First-principles data

1. AgPd3S4 (space group P2/m): r²SCAN bulk modulus B_0 103 GPa
2. Zr8C7Sb2 (space group P-3m1): GGA-PBEsol volume per atom 15.1 Å^3/atom
3. c-trihafnium tetranitride: GGA-PBEsol bulk modulus B_0 252 GPa [measured: bulk modulus 227 GPa (powder, compression measurements)]
4. BaAg2O4(101) slab (space group I41/a): r²SCAN surface formation energy 0.98 J/m²
5. Ag7Ga6Te13 (space group C2221): r²SCAN E_form -0.31 eV/atom
6. V3Ge2Si4 (space group C222): r²SCAN volume per atom 13.1 Å^3/atom
7. Sn3Ge19Si4 (space group P1): HSE calculated lowest direct bandgap 1.21 eV, calculated band gap with SOC 1.12 eV
8. SrLaCuGaO5 (space group Cm): r²SCAN G 57 GPa, Young's modulus E 147 GPa
9. In3TaS4 (space group I-43m): HSE E_form -0.62 eV/atom
10. ordered IrGa0.5Al0.5(111) slab (space group P4/mmm), sites: 2: RPA, on RPBE's structures CO adsorption energy E_ads calculated within the random-phase approximation (RPA) -1.61 eV
11. InBrCl2 (space group Fddd): r²SCAN+rVV10 CB to CB+1 separation ΔE at the CBM k-point 0.40 eV, smallest separation ΔE_min to the next band for near-edge hole states 0.02 eV, minimum eigenvalue of the hole effective-mass tensor 0.59 m₀, maximum eigenvalue of the hole effective-mass tensor 6.69 m₀, energy separation between the VBM and the opposite-spin valence band edge 0.00 eV, VB1–VB2 splitting at the VBM 0.14 eV
12. pyrite-type palladium diantimonide: r²SCAN bulk modulus B_0 96 GPa